DFT results

| Formula | Symmetry | Case | Method | Remark | Result | experiment |
|---|---|---|---|---|---|---|
| Ag3AsS4 | Pmn21 | Bi substituting for As, 25% Bi | DFT (r2SCAN) | doubtful | calculated maximum gap around the Fermi energy 0.915 eV | - |
| Al2 C1 N1 O1 Sc1 | #166 | substitutional La on the Sc site (next to 6 C), 1 in every 6 substituted | hybrid DFT (HSE06) | - | calculated maximum gap around the Fermi energy 0.870 eV; calculated electronic gap between occupied and empty levels 0.870 eV | - |
| Cs5Br3I2 | C2/m | neutral I interstitial, 30-atom cell | HISS | - | calculated maximum gap around the Fermi energy 2.763 eV; calculated electronic gap between occupied and empty levels 1.988 eV; total magnetic moment per cell 1 μ_B; largest single-site spin moment (m_max) 0.463 μ_B | - |
| Al1 B6 N7 | #5 | neutral Al vacancy, cell size N_atoms = 56 | hybrid DFT (HSE06) | - | calculated maximum gap around the Fermi energy 2.946 eV; calculated electronic gap between occupied and empty levels 2.058 eV; total magnetic moment per cell 3 μ_B; largest single-site spin moment (m_max) 0.458 μ_B | - |
| Br4 Ge1 Sr1 | #5 | substitutional Ga on the Ge site, 1 in every 6 substituted | sX-LDA | - | calculated maximum gap around the Fermi energy 1.369 eV; calculated electronic gap between occupied and empty levels 1.144 eV; total magnetic moment per cell 1 μ_B; largest single-site spin moment (m_max) 0.396 μ_B | - |
| K2 Pt1 Te2 | #12 | neutral K vacancy, cell size N_atoms = 35 | hybrid DFT (HSE06) | - | calculated maximum gap around the Fermi energy 1.528 eV; calculated electronic gap between occupied and empty levels 0.000 eV | - |
| Ca2 Cl2 S1 | #166 | substitutional O on the S site, 1 in every 7 substituted | DD-RSH-CAM | - | calculated maximum gap around the Fermi energy 6.299 eV; calculated electronic gap between occupied and empty levels 6.299 eV | - |
| molybdic anhydride-II | - | substitutional Lu on the Mo site, 1 in every 8 substituted | DFT (r2SCAN) | - | calculated maximum gap around the Fermi energy 1.084 eV; calculated electronic gap between occupied and empty levels 1.084 eV | undoped MoO3 (orthorhombic layered, Pnma): band gap 3.0 eV |
| Cd1 Se6 Zn5 | #21 | substitutional Ga on the Zn site (site 1 of 3), 1 in every 10 substituted | hybrid DFT (HSE06) | - | calculated maximum gap around the Fermi energy 1.705 eV; calculated electronic gap between occupied and empty levels 0.000 eV | undoped Cd1 Se6 Zn5 (alloy, F-43m): band gap 2.43 eV (295 K, free-exciton photoluminescence) |
| In2PbBr6 | R3 | neutral Cu interstitial, 36-atom cell | B1WC | - | calculated maximum gap around the Fermi energy 1.282 eV; calculated electronic gap between occupied and empty levels 1.010 eV; total magnetic moment per cell 1 μ_B; largest single-site spin moment (m_max) 0.356 μ_B | - |
| cubic Y2O3 | Ia-3 | In substituting for Y (site 1 of 2), 1 in 16 | hybrid DFT (HSE06) | - | calculated maximum gap around the Fermi energy 5.140 eV; calculated electronic gap between occupied and empty levels 5.140 eV | undoped Y2O3 (cubic, Ia-3): band gap 5.6 eV |
| B2 K1 O6 Sb1 | #148 | neutral interstitial Li atom, cell size N_atoms = 40 | hybrid DFT (HSE06) | - | calculated maximum gap around the Fermi energy 3.029 eV; calculated electronic gap between occupied and empty levels 1.169 eV; total magnetic moment per cell 1 μ_B; largest single-site spin moment (m_max) 0.208 μ_B | - |